DFT (PBE) gives InAlAsBi (P3m1) a ρ of 5.678 g/cm³, an avg. NN distance r_NN of 2.681 Å, a cell length a of 4.406 Å, a c lattice constant of 7.404 Å and an average of the 4 shortest interatomic distances from the Bi site of 2.833 Å.
DFT (PBEsol) predicts that BaEuRu4Al6 (P6/mmm) has a ρ of 6.548 g/cm³, an avg. NN distance r_NN of 2.665 Å, a cell length a of 5.640 Å, a c lattice constant of 7.875 Å and an average of the 18 shortest interatomic distances from the Ba site of 3.385 Å.
DFT (PBE) gives wurtzite InSb (P63mc) a ρ of 5.381 g/cm³, an avg. NN distance r_NN of 2.870 Å, a cell length a of 4.679 Å, a c lattice constant of 7.699 Å and an average of the 4 shortest interatomic distances from the Sb site of 2.873 Å. As measured, InSb (P63mc) has a = 4.571, c = 7.522 Å (nanostructure, X-ray diffraction). As measured, InSb (cubic -43m, F-43m) has a density of 5770 kg/m³.
DFT (PBE) predicts that Fe3Si (Pm-3m) has a ρ of 7.060 g/cm³, an avg. NN distance r_NN of 2.534 Å, a cell length a of 3.583 Å and an average of the 12 shortest interatomic distances from the Fe site of 2.534 Å. Measurements on Fe3Si (D0_3, Fm-3m) find a density of 7.25 g/cm³ (from lattice parameters).
DFT (PBEsol) predicts that TaP (P6̄m2) has a ρ of 11.35 g/cm³, an avg. NN distance r_NN of 2.519 Å, a cell length a of 3.285 Å, a c lattice constant of 3.317 Å and an average of the 6 shortest interatomic distances from the Ta site of 2.519 Å. In the lab, TaP (I41md) shows a density of 11.1 g/cm³ (given as specific gravity).
rev-vdW-DF2 predicts that SiSbBr (P3m1) has a ρ of 4.766 g/cm³, an avg. NN distance r_NN of 2.753 Å, a cell length a of 3.989 Å, a c lattice constant of 5.807 Å and an average of the 3 shortest interatomic distances from the Br site of 3.037 Å.
DFT (PBEsol) gives Ga₂CdS₂Se₂ (C2) a ρ of 4.748 g/cm³, an avg. NN distance r_NN of 2.361 Å, a cell length a of 7.856 Å, a lattice constant b of 10.46 Å, a c lattice constant of 5.572 Å and a conventional unit-cell parameter β of 133.6 °.
DFT (PBEsol) gives PbWO₄ (Pnna) a ρ of 8.979 g/cm³, an avg. NN distance r_NN of 1.921 Å, a cell length a of 5.648 Å, a lattice constant b of 11.77 Å, a c lattice constant of 5.066 Å and an average of the 4 shortest interatomic distances from the Pb site of 2.382 Å. Measurements on PbWO4 (scheelite, I41/a) find a density of 8.3 g/cm³ (single crystal).
rev-vdW-DF2 gives TiZrS₄ (P3m1) a ρ of 3.525 g/cm³, an avg. NN distance r_NN of 2.498 Å, a cell length a of 3.536 Å, a c lattice constant of 23.26 Å and an average of the 6 shortest interatomic distances from the Ti site of 2.455 Å.
DFT (PBE) gives RbAsF6 (R-3) a ρ of 3.372 g/cm³, an avg. NN distance r_NN of 1.941 Å, a cell length a of 7.782 Å, a c lattice constant of 7.729 Å and an average of the 12 shortest interatomic distances from the Rb site of 3.123 Å. As measured, it has a = 7.497 Å (single crystal, single-crystal X-ray diffraction).
DFT (PBEsol) predicts that RuPdTi2Ge4 (Pm) has a ρ of 7.809 g/cm³, an avg. NN distance r_NN of 2.541 Å, a cell length a of 5.964 Å, a lattice constant b of 3.194 Å, a c lattice constant of 6.630 Å and a conventional unit-cell parameter β of 91.02 °.
DFT (PBEsol) gives Na4MgCd (I422) a ρ of 2.058 g/cm³, an avg. NN distance r_NN of 3.182 Å, a cell length a of 8.007 Å, a c lattice constant of 5.756 Å and an average of the 2 shortest interatomic distances from the Cd site of 2.878 Å.
DFT (PBEsol) predicts that ZnCd₂MnO₄ (P3m1) has a ρ of 5.962 g/cm³, an avg. NN distance r_NN of 2.046 Å, a cell length a of 3.432 Å, a c lattice constant of 11.17 Å and an average of the 4 shortest interatomic distances from the Mn site of 2.024 Å.
DFT (PBEsol) gives GeSi₂O₆ (C222) a ρ of 2.833 g/cm³, an avg. NN distance r_NN of 1.630 Å, a cell length a of 5.143 Å, a lattice constant b of 9.044 Å, a c lattice constant of 5.667 Å and an average of the 4 shortest interatomic distances from the Ge site of 1.733 Å.
DFT (LDA) gives MnCdSb2S2 (Pm) a ρ of 6.489 g/cm³, an avg. NN distance r_NN of 2.425 Å, a cell length a of 5.352 Å, a lattice constant b of 3.609 Å, a c lattice constant of 6.294 Å and a conventional unit-cell parameter β of 91.26 °.
DFT (PBE) gives ZnHg₂Pb₃Te₆ (P3m1) a ρ of 6.362 g/cm³, an avg. NN distance r_NN of 2.909 Å, a cell length a of 4.605 Å, a c lattice constant of 26.35 Å and an average of the 4 shortest interatomic distances from the Pb site of 3.172 Å.
DFT (PBE) predicts that NbRbF₃ (Pm3̄m) (uniaxially strained by -1.2% along [110]) has a ρ of 4.728 g/cm³, an avg. NN distance r_NN of 2.351 Å, a minimum distance from Rb to its nearest neighbors of 3.043 Å, a maximum distance from Rb to its first-shell neighbors of 3.119 Å and an average Poisson strain of 0.613 %.
DFT (r2SCAN) gives zinc blende SiGe a ρ of 3.928 g/cm³, an avg. NN distance r_NN of 2.400 Å, a cell length a of 5.543 Å and a shortest Si–X distance (X any atom) of 2.400 Å.
DFT (PBEsol) gives ZrC (P6₃mc) a ρ of 5.863 g/cm³, an avg. NN distance r_NN of 2.182 Å, a cell length a of 3.780 Å, a c lattice constant of 9.451 Å and an average of the 4 shortest interatomic distances from the Zr site of 2.241 Å. When ZrC (cubic, Fm-3m) is measured, the density is 6.73 g/cm³ (293 K).
DFT (PBEsol) predicts that spinel TiCo₂O₄ (Fd3̄m) has a ρ of 5.324 g/cm³, an avg. NN distance r_NN of 1.900 Å, a cell length a of 8.307 Å and an average of the 6 shortest interatomic distances from the Co site of 2.054 Å. In the lab, it shows a density of 5.1 g/cm³ and a = 8.445 Å (spinel).
DFT (PBE) gives Ba2AlNbSe6 (P4/mmm) a ρ of 5.377 g/cm³, an avg. NN distance r_NN of 2.741 Å, a cell length a of 5.117 Å, a c lattice constant of 10.24 Å and an average of the 6 shortest interatomic distances from the Nb site of 2.557 Å.
DFT (PBEsol) gives Li3Bi (P63/mmc) a ρ of 4.649 g/cm³, an avg. NN distance r_NN of 2.738 Å, a cell length a of 4.742 Å, a c lattice constant of 8.429 Å and an average of the 11 shortest interatomic distances from the Bi site of 2.934 Å. Experimentally, Li3Bi (Fm-3m) has a density of 5.03 g/cm³ (X-ray density).
DFT (PBEsol) gives ZnIn2GeO6 (I4/m) a ρ of 6.993 g/cm³, an avg. NN distance r_NN of 1.939 Å, a cell length a of 5.504 Å, a c lattice constant of 7.268 Å and an average of the 4 shortest interatomic distances from the In site of 2.221 Å.
DFT (PBE) gives TiHfSiGe (Pmm2) a ρ of 7.984 g/cm³, an avg. NN distance r_NN of 2.647 Å, a cell length a of 3.766 Å, a lattice constant b of 7.523 Å, a c lattice constant of 4.802 Å and an average of the 12 shortest interatomic distances from the Hf site of 2.934 Å.
DFT (r2SCAN) predicts that Al5P3AsSb (R3m) has a ρ of 3.120 g/cm³, an avg. NN distance r_NN of 2.411 Å, a cell length a of 3.992 Å, a c lattice constant of 49.10 Å and an average of the 4 shortest interatomic distances from the Al site of 2.451 Å.
DFT (PBE) predicts that ZrHf₂C₃ (Cmmm) has a ρ of 10.54 g/cm³, an avg. NN distance r_NN of 2.329 Å, a cell length a of 4.668 Å, a lattice constant b of 14.00 Å and a c lattice constant of 4.668 Å.
DFT (PBEsol) predicts that zinc blende AlP (uniaxially strained by -4.5% along [110]) has a ρ of 2.409 g/cm³, an avg. NN distance r_NN of 2.340 Å, a minimum distance from Al to its nearest neighbors of 2.340 Å, a maximum distance from Al to its first-shell neighbors of 2.364 Å and an average Poisson strain of 1.140 %. In the lab, unstrained AlP (cubic, F-43m) shows a density of 2.4 g/cm³ (300 K).
PBE+D3(BJ) gives GaInS₂ (P6̄m2) a ρ of 4.333 g/cm³, an avg. NN distance r_NN of 2.441 Å, a cell length a of 3.727 Å, a c lattice constant of 15.84 Å and an average of the 3 shortest interatomic distances from the S site of 2.441 Å.
DFT (PBEsol) gives cubic CsSnBr3 (Pm-3m) (+0.8% biaxial strain in the (001) plane) a ρ of 4.162 g/cm³, an avg. NN distance r_NN of 3.140 Å, a minimum distance from Cs to its nearest neighbors of 4.101 Å, a maximum distance from Cs to its first-shell neighbors of 4.121 Å and a strain along the (001) plane normal of -0.219 %.
DFT (PBEsol) gives Pb₂Cd₃Pt₃ (Pmm2) a ρ of 13.70 g/cm³, an avg. NN distance r_NN of 2.818 Å, a cell length a of 4.302 Å, a lattice constant b of 6.018 Å, a c lattice constant of 6.258 Å and an average of the 12 shortest interatomic distances from the Pb site of 3.206 Å.
DFT (PBE) gives BiMnSc₂O₆ (R3) a ρ of 5.930 g/cm³, an avg. NN distance r_NN of 2.091 Å, a cell length a of 5.462 Å, a c lattice constant of 14.63 Å and an average of the 6 shortest interatomic distances from the Mn site of 2.072 Å.
DFT (r2SCAN) gives Ti3Mo3Cu7 (R3m) a ρ of 8.335 g/cm³, an avg. NN distance r_NN of 2.505 Å, a cell length a of 4.795 Å, a c lattice constant of 26.30 Å and an average distance from the Cu site to its first coordination shell of 2.603 Å.